{"formula": "α-KHF2", "sg": "I4/mcm", "case": "Ca substituting for K, 1 in 8", "xc": "MACE-MPA-0 (machine-learned potential)", "substitution energy [eV]": -1.7}
{"formula": "silver", "experiment": "shear modulus 30.3 GPa (293 K, isotropic aggregate), Young's modulus 82.7 GPa (fcc), C11 123 GPa, C12 93 GPa (cubic, single crystal, 298 K, adiabatic), C44 46.1 GPa, Poisson's ratio 0.37 (fcc)", "xc": "SevenNet-l3i5 (machine-learned potential)", "shear modulus (Hill average) [GPa]": 21.59, "Young's modulus (Hill average) [GPa]": 60.13, "elastic constant C11 [GPa]": 111.1, "elastic constant C12 [GPa]": 84.26, "elastic constant C44 [GPa]": 29.71, "Poisson's ratio (Hill average)": 0.393}
{"formula": "rhombohedral lanthanum aluminate", "sg": "R-3c, no. 167", "experiment": "band gap 5.6 eV (single crystal, optical measurement)", "xc": "GW (G0W0@PBE)", "computed band gap [eV]": 5.8}
{"formula": "zinc-blende indium bismuthide", "xc": "rVV10", "computed band gap [eV]": 0.0}